crystal & symmetry & system & method & calculated electronic band gap [eV] & measured \\
\hline
AlN & F-43m & - & PBE0 & 5.29 & band gap 5.34 eV (zinc blende, indirect) \\
scheelite-type strontium molybdate & I4$_1$/a, no. 88 & geometry: r2SCAN & evGW0 & 6.58 & - \\
Sn$_2$ZnSr$_2$OS$_6$ & P$\bar{4}$2$_1$m, no. 113 & - & HSEsol & 3.14 & band gap 3.52 eV \\
CsNO3 & P31 & - & r2SCANh & 5.11 & - \\
antifluorite lithium telluride & - & - & DFT-HSE06 & 3.16 & - \\
In$_2$Na$_2$GeS$_6$ & Cc, no. 9 & - & BEEF-vdW & 2.24 & band gap 3.17 eV (powder, 298 K, UV-vis diffuse reflectance) \\
TaTl$_3$S$_4$ & I$\bar{4}$3m, no. 217 & cell and ions relaxed in r2SCAN+rVV10 & PBE0 & 3.90 & optical gap 2.6 eV (optical transmittance edge) \\
rhodium silicide & P2$_1$/c, no. 14 & - & r2SCAN+D3 & 0.00 & - \\